First-principles data

W4Te3S5, sheet, +0.75% biaxial strain in its plane by WC => electronic DOS in a window of about ±0.2 eV centered on the Fermi energy 0.216 states/eV per atom
VSnS$_{4}$ (space group #156) by MACE-MPA-0+D3(BJ) (machine-learned potential) (remark: without LO-TO splitting) => highest-frequency Γ mode without LO–TO splitting 361 cm-1
W$_{3}$Pt$_{2}$Al$_{4}$ (space group #21) by PBEsol => theoretical density 12.85 g cm⁻³, mean nearest-neighbour (NN) spacing 2.637 angstrom, unit-cell parameter a 4.776 angstrom, lattice constant b 8.352 angstrom, lattice parameter c 6.799 angstrom, mean distance d$_{avg}$ of the 10 nearest atoms from the Pt site 2.728 angstrom
MnSiN$_{2}$ (space group #8), uniaxially strained by -4.5% along [001] by r2SCAN => highest spin moment of any atom 3.255 μ_B
Ti3NbN4 (space group P4/mmm), +2.4% uniaxial strain along [110] by PBE => average transverse strain -0.392 %
rutile WO$_{2}$ (space group #136), under biaxial strain of -0.8% in the (001) plane by PBE => volume per atom 11 Å^3/atom; vs measured: unstrained WO2 (P21/c): volume = 11.09 Å³/atom (diffraction)
MoSTe (space group #164), under biaxial strain of -0.8% in the (0001) plane by SevenNet-l3i5+D3(BJ) (machine-learned potential) => volume per atom 21 Å^3/atom
Pb$_{2}$GeS$_{3}$ (space group #156) by PBE (remark: doubtful: it includes the strain energy of another functional's geometry) => ΔE$_{f}$ -0.4 eV/atom
tetragonal BaWO$_{4}$ by PBE => calculated electronic band gap 4.7 eV
SiC (space group #187) by PBE => electronic DOS in a window of about ±0.2 eV centered on the Fermi energy 0.291 states/eV per atom, mean Fermi velocity ⟨v$_{F}$⟩ 10.75 10⁵ m/s, ΔE relative to P63mc 1308 meV atom⁻¹
wurtzite AlSb, under biaxial strain of +1.5% in the (0001) plane by AM05 => calculated electronic band gap 0.8 eV; vs measured: unstrained AlSb (F-43m): band gap = 1.63 eV (300 K)
WHfS$_{4}$ (space group #82) by PBE => electronic DOS in a window of about ±0.2 eV centered on the Fermi energy 1.035 states/eV per atom